Calculated properties

| compound | space group | system | functional | average volume per atom [Å³/atom] | measured |
|---|---|---|---|---|---|
| SrMgAgSn2 | F222, No. 22 | - | DFT-LDA | 25 | - |
| AgAlSiS4 | I-4, No. 82 | - | r2SCAN meta-GGA | 22 | - |
| InB4As2P3 | R3m, No. 160 | - | DFT (PBEsol) | 15 | - |
| PoTeSe4 | P2/m | - | r2SCAN+D3(BJ) | 29 | - |
| Na2SrSiO4 | I-42m, No. 121 | - | HSE06 hybrid DFT | 13 | - |
| ordered Ga0.25Al0.75As | P-43m, No. 215 | +3% biaxial strain parallel to (001) | PET-OMat-S+D3(BJ) (machine-learned potential) | 23 | - |
| TaWN2 | Pmn21 | - | PET-MAD-S 1.6 (machine-learned potential) | 12 | - |
| thortveitite-type scandium disilicate | - | -1.5% biaxial strain parallel to (100) | r2SCAN+D3(BJ)-ATM | 11 | unstrained Sc2Si2O7 (C2/m): volume = 11.47 Å³/atom (diffraction) |
| ordered ZrIn0.5Al0.5 | P4/mmm, No. 123 | - | vdW-DF-cx | 20 | - |
| Cu3GeN | Pm-3m, No. 221 | - | PET-MAD-S 1.6 (machine-learned potential) | 12 | - |
| Sr4Pd3PtAs4 | C2, No. 5 | - | r2SCAN meta-GGA | 23 | - |
| La4Ni2Zn2BC | I4/mmm | - | HSE06 hybrid DFT | 22 | - |
| TaNi5Al4 | P4/mmm, No. 123 | - | AM05 | 12 | - |
| Ba2MgS3 | P-3m1, No. 164 | - | PET-OMat-S (machine-learned potential) | 28 | - |
| InGa5As3Sb3 | P3m1, No. 156 | - | N12 | 27 | - |
| Sc4HfAg | P4/mmm, No. 123 | - | r2SCAN+rVV10 | 23 | - |
| BiTeCl | P63mc | - | PBEsol+D3(BJ) | 30 | - |
| L11 PtCu | - | - | optB88-vdW | 14 | - |
| 10H-silicon carbide | P3m1, No. 156 | - | SevenNet-l3i5 (machine-learned potential) | 10 | volume = 10.34 Å³/atom (diffraction) |
| WMnNiAl | F-43m, No. 216 | - | SCAN | 12 | - |
| Cd4Zn2Se5Te | P3m1 | at 0.5 GPa | r2SCAN meta-GGA | 28 | - |
| LaN | P63/mmc | - | SevenNet-0 (machine-learned potential) | 21 | LaN (Fm-3m): volume = 18.62 Å³/atom (diffraction) |
| InSiTe3 | P-31m, No. 162 | -2.4% strain applied along the [1-100] axis | r2SCAN+D3(BJ) | 31 | - |
| Zr8LiPdAg2 | I4/mmm, No. 139 | - | r2SCAN meta-GGA | 21 | - |
| α-bismuth | - | -1.6% biaxial strain parallel to (11-20) | PET-OMat-S (machine-learned potential) | 36 | unstrained Bi (R-3m): volume = 34.99 Å³/atom (4 K, diffraction) |
| K2Se (potassium selenide) | Fdd2, No. 43 | - | r2SCAN meta-GGA | 36 | K2Se (Fm-3m): volume = 37.69 Å³/atom (diffraction) |
| ReOs7 | P-6m2, No. 187 | - | r2SCAN meta-GGA | 14 | - |
| tetragonal BaO2 | I4/mmm | - | DFT (PBEsol) | 16 | volume = 16.52 Å³/atom (diffraction) |
| ilmenite-type zinc metatitanate | - | - | r2SCAN+rVV10 | 10 | - |
| InCl (indium(I) chloride) | Cmcm, No. 63 | +0.75% biaxial strain parallel to (001) | DFT (PBEsol) | 28 | unstrained InCl (P213): volume = 29.56 Å³/atom (diffraction) |
| Rb2LiRhBr6 | P-3m1, No. 164 | - | DFT (PBEsol) | 29 | - |
| PtTe5 | Cmmm | at 3 GPa | rVV10 | 29 | - |